Simulation summary

Task: estimate the PBE result for orthorhombic TaWO<sub>4</sub> (1 0 0) in Cmmm (thickness t = 10.5 Å) (remark: doubtful: it includes the strain energy of another functional's geometry).
Answer: surface energy 1.5 J/m²

Q: What does PBEsol give for P-site Si (Si<sub>P</sub>) in cubic GaP (1/16 substitution)?
A: The calculated widest gap near the Fermi level is 1.319 eV and the calculated gap between filled and empty levels is 0.000 eV.
In the lab, undoped GaP (zincblende, F-43m) shows a band gap of 2.25 eV (indirect).

Task: estimate the optB88-vdW result for an atomically thin sheet of rhombohedral WS<sub>2</sub> (2-layer) (remark: doubtful).
Answer: ionization energy 5.4 eV
As measured, WS2 (R3m) has an ionisation energy of 5.74 eV (film, 1 layer).

Task: estimate the SCAN result for monoclinic ordered Mg<sub>0.25</sub>Zn<sub>0.5</sub>Cd<sub>0.25</sub>O in Pm.
Answer: volume 13 Å³ per atom